KLiCdSe2 (space group P3m1) | GGA-PBEsol | hole mass (harmonic mean over directions): 0.462 m_e | shear modulus (Hill average): 17.14 GPa | Young's modulus (Hill average): 43.31 GPa | elastic constant C11: 57.78 GPa | elastic constant C12: 22.32 GPa
ZnCuAgGeTe4 (space group I-4), biaxial ε_∥ = +1.5%, (001) plane | r²SCAN | density of states within about 0.2 eV of the Fermi level: 0.075 states/eV per atom | energy relative to the unstrained cell: 2.208 meV/atom | mean in-plane stress, positive in tension: 0.801 GPa
ScRb2Cl5 (space group P4/mmm) | r2SCAN+D3(BJ)-ATM+SOC (remark: doubtful) | electron effective mass: 2.58 electron masses
NiMoZrHf (space group P4mm) | r²SCAN | lattice constant a: 3.287 Å | lattice constant c: 6.385 Å | density: 10.21 g/cm³ | mean distance to the nearest neighbour: 2.811 Å | mean distance from Mo to its 14 nearest neighbours: 3.011 Å
In4N3As (space group P3m1) | r²SCAN | volume: 18.3 Å³ per atom
Ti6O (space group P-31m), biaxial ε_∥ = -2%, (11-20) plane | GFN1-xTB (tight binding) | energy relative to the unstrained cell: 8.070 meV/atom | mean in-plane stress, positive in tension: -5.085 GPa
MoTa4Hf (space group P-1) | PET-MAD-S 1.6 (machine-learned potential) | volume: 18.3 Å³ per atom
CuCaGe (space group P-6m2) | GGA-PBEsol | Drude plasma energy (mean over directions): 5.055 eV | Drude plasma energy (in the basal plane): 3.898 eV | Drude plasma energy (along c): 6.803 eV | resistivity times mean free path, ρλ (mean over directions): 15.57 10⁻¹⁶ Ω m² | resistivity times mean free path, ρλ (in the basal plane): 23.91 10⁻¹⁶ Ω m² | resistivity times mean free path, ρλ (along c): 9.167 10⁻¹⁶ Ω m²
Ta2AlLuO8 (space group Imm2) | HSE | formation energy: -3.12 eV per atom
AlZr4N3 (space group Pm-3m) | GGA-PBEsol | lowest optical phonon at the zone centre (negative if imaginary): 113.7 cm⁻¹
ordered NbW0.5Mo4.5 (space group Immm) | r2SCAN+SOC | volume: 16.0 Å³ per atom
Cd3ZnS2Te2 (space group P3m1), at 1.5 GPa | HSE | calculated band gap: 0.99 eV
Cd2BeS2Se (space group Imm2) | PET-OMAD-S (machine-learned potential) | bulk modulus: 65 GPa
NiRhF6 (space group R-3), +2.4% biaxial strain in the (0001) plane | GGA-PBEsol | lowest optical phonon at the zone centre (negative if imaginary): 130.5 cm⁻¹
Sn3Ni4Cu2Sb3 (space group R32) | GGA-PBEsol | longitudinal speed of sound in a polycrystal: 4.709 km/s | transverse speed of sound in a polycrystal: 2.544 km/s | elastic Debye temperature: 327.3 K
AlZrN2 (space group I4_1/amd), lattice parameters set to NbAlN2 values | SG4 | density of states within about 0.2 eV of the Fermi level: 0.202 states/eV per atom
BiSrLi (space group P4/nmm) | PET-OMat-S (machine-learned potential) | elastic constant C44: 22.09 GPa | Poisson's ratio (Hill average): 0.209 | longitudinal speed of sound in a polycrystal: 3.167 km/s | transverse speed of sound in a polycrystal: 1.921 km/s | elastic Debye temperature: 203.9 K
Al3Ga3P4As2 (space group P3m1) | r²SCAN | lowest optical phonon at the zone centre (negative if imaginary): 51.29 cm⁻¹ | mean lattice thermal conductivity at 300 K: 41.70 W/(m K) | lattice thermal conductivity across the c axis at 300 K: 48.41 W/(m K) | mean lattice thermal conductivity at 300 K with a single isotope of each element: 42.64 W/(m K)
Bi2O2Se (space group I4/mmm), under 5 GPa | HSE | calculated smallest direct gap: 2.344 eV
SbO (space group P-3m1) | rVV10 | volume: 18.6 Å³ per atom
AlB3N3As (space group Pm) | GGA-PBEsol (remark: without LO-TO splitting) | highest zone-center phonon: 1110 cm⁻¹
Ru4S3OCl4 (space group P3m1) | HSE (remark: doubtful) | magnetic moment: 0.17 μB per atom
Zn2GeSiSbAs3 (space group P1) | GGA-PBEsol | formation energy: -0.09 eV per atom
NbTa2Si2 (space group P4/mbm) | GGA-PBEsol | elastic constant C33: 311.9 GPa | elastic constant C44: 148.3 GPa | Poisson's ratio (Hill average): 0.260 | longitudinal speed of sound in a polycrystal: 5.910 km/s | transverse speed of sound in a polycrystal: 3.365 km/s | elastic Debye temperature: 446.3 K
SnPtMgLi (space group F-43m) | OFR2 | formation energy: -0.67 eV per atom
Bi2STeCl2 (space group P3m1) | r2SCAN+D3(BJ) | electron effective mass: 0.55 electron masses
Au5Ag (space group P4/mmm) | r²SCAN | volume: 17.5 Å³ per atom
SrNaP (space group R-3m) | r²SCAN | mean lattice thermal conductivity at 300 K: 2.477 W/(m K) | lattice thermal conductivity across the c axis at 300 K: 2.730 W/(m K) | lattice thermal conductivity along the c axis at 300 K: 1.970 W/(m K) | mean lattice thermal conductivity at 300 K with a single isotope of each element: 2.478 W/(m K)
ordered Cd1.5Zn0.5In (space group P4/mmm) | optB88-vdW | density of states within about 0.2 eV of the Fermi level: 0.395 states/eV per atom
Ba2CuO3 (space group Immm) | SCAN | calculated band gap: 0.00 eV
PbSiP2 (space group I-42d) | DFT-LDA (remark: doubtful: it includes the strain energy of another functional's geometry) | formation energy: 0.00 eV per atom
double perovskite MoMgBa2O6 | r²SCAN | lattice constant a: 8.098 Å | density: 6.140 g/cm³ | mean distance to the nearest neighbour: 2.135 Å | mean distance from Ba to its 12 nearest neighbours: 2.865 Å; vs experiment: a = 8.084 Å